| Compound | Space group | Functional | Result | measured |
|---|---|---|---|---|
| L12 LuPt3 | Pm-3m | r2SCAN | phonon-limited resistivity at 300 K 15.3 μΩ cm | - |
| KLaF<sub>4</sub> | Cm | r2SCAN | magnetic moment 0.00 μB per atom | - |
| AgMgF3 | R-3 | r2SCAN+rVV10 | magnetic moment 0.00 μB per atom | - |
| Ta3Sn | Pm-3n | r2SCAN | magnetic moment 0.00 μB per atom | - |
| Li<sub>2</sub>WO<sub>4</sub> | Pnma | HSE06 | calculated band gap 6.49 eV | Li2WO4 (R-3): optical gap = 3.5 eV (indirect-transition Tauc fit, Kubelka-Munk Tauc plot) |
| BePd2S3 | I-4m2 | HSE06 | calculated band gap 1.76 eV | - |
| Y<sub>4</sub>Pt<sub>3</sub> | P4/mmm | r2SCAN | density 9.41 g/cm³; energy above competing phases 99 meV/atom; cohesive energy 5.89 eV/atom; states at Fermi level 0.87 per eV per atom | - |
| KTlWO<sub>4</sub> | P-1 | HSE06 | calculated band gap 5.02 eV | - |
| LiPtIn<sub>2</sub> | Fm-3m | PBEsol | phonon-limited resistivity at 300 K 10.8 μΩ cm | - |
| Na<sub>2</sub>SbAsTe<sub>4</sub> | P1 | r2SCAN | formation energy -0.47 eV per atom | - |
| Na2(H2O2)2(O2) | C2/m | HSE06 | magnetic moment 0.00 μB per atom | - |
| K<sub>2</sub>NbO<sub>3</sub>(OH) | Cc | HSE06 | calculated least direct gap 4.11 eV | - |
| 2H delafossite CuAlO<sub>2</sub> | - | r2SCAN+rVV10 | formation energy -2.33 eV per atom | - |
| TiNb<sub>10</sub>Cu | P4mm | anisotropic Eliashberg theory in r2SCAN | superconducting temperature by anisotropic Eliashberg theory in r2SCAN 16.2 K | - |
| rutile NiF<sub>2</sub> | P4<sub>2</sub>/mnm | r2SCAN+U | density 4.81 g/cm³; energy above competing phases -665 meV/atom | density = 4.72 g/cm³ (pycnometry in benzene) |
| RbBr<sub>3</sub> | P4/mmm | r2SCAN+rVV10 | calculated band gap 1.51 eV | - |
| KPtAs | P2<sub>1</sub>3 | r2SCAN | volume 24.9 Å³ per atom | - |
| Te<sub>2</sub>ICl | C2/m | r2SCAN | electron effective mass 0.30 electron masses | - |
| Li<sub>5</sub>AgBr<sub>6</sub> | P3m1 | r2SCAN+rVV10 | magnetic moment 0.00 μB per atom | - |
| Ca<sub>2</sub>Mg<sub>2</sub>In | I4/mmm | r2SCAN, from the optical spectrum | plasma energy of the free electrons 4.82 eV | - |
| Cu<sub>2</sub>Sb | I4/mmm | r2SCAN | formation energy 0.03 eV per atom | Cu2Sb (P4/nmm): formation enthalpy = -12 kJ/mol (thermochemical compilation) |
| VWP | Pnma | r2SCAN | volume 13.2 Å³ per atom | - |
| RbBiO<sub>2</sub> | Ima2 | HSE06 with spin-orbit coupling | Rashba coefficient of the valence edge in HSE06 0.90 eV Å; overall share of the conduction edge's spins on one axis in HSE06 86 %; excess of the least direct gap over the band gap with spin-orbit coupling in HSE06 0.01 eV; overall share of the valence edge's spins on one axis in HSE06 72 %; valley splitting of the valence edge in HSE06 0.000 meV | - |
| ThTiO<sub>4</sub> | I4<sub>1</sub>/a | r2SCAN | highest vibration at Γ, without the longitudinal shift 755 cm⁻¹; strongest Raman line between 120 and 400 cm⁻¹ 314 cm⁻¹; scattering efficiency of the strongest Raman line between 120 and 400 cm⁻¹ 269.6 10⁻⁹ per cm and steradian; scattering efficiency of all the Raman lines between 120 and 400 cm⁻¹, longitudinal ones aside 847.4 10⁻⁹ per cm and steradian; share of the strongest Raman line between 120 and 400 cm⁻¹ in the spectrum's area 21 % | - |